HfO2 in P42/nmc by PBEsol => cell volume per atom 10.9 Å3/atom; vs experiment: HfO2 (P21/c): volume = 11.53 Å³/atom (diffraction)
Lu2Pt2Al in Immm by r²SCAN => cell volume per atom 19.8 Å3/atom
Ta2Os4IrSiB2 in P4/mbm by PBE => cell volume per atom 13.0 Å3/atom
TiV4C4 in I4/m by r²SCAN => cell volume per atom 10.1 Å3/atom
RbInSe2 in I4/mcm by PBE => cell volume per atom 32.3 Å3/atom; vs experiment: RbInSe2 (C2/c): volume = 32.77 Å³/atom (diffraction)
CsScBr3 in P63/mmc by r2SCAN+rVV10 => cell volume per atom 32.1 Å3/atom
antiperovskite La3AlN in Pm-3m by r2SCAN+rVV10 => cell volume per atom 26.3 Å3/atom
BiMnF8 in C2 by r2SCAN+U+rVV10 => cell volume per atom 13.3 Å3/atom
C14 ZrMn2 in P63/mmc, no spin by r²SCAN => cell volume per atom 14.0 Å3/atom
Li2MgGeO4 in Pmn21 by r2SCANh => cell volume per atom 10.6 Å3/atom
OsAsTe in P21/c by r²SCAN => cell volume per atom 20.1 Å3/atom
SrSiF6 in R-3 by r²SCAN => cell volume per atom 13.7 Å3/atom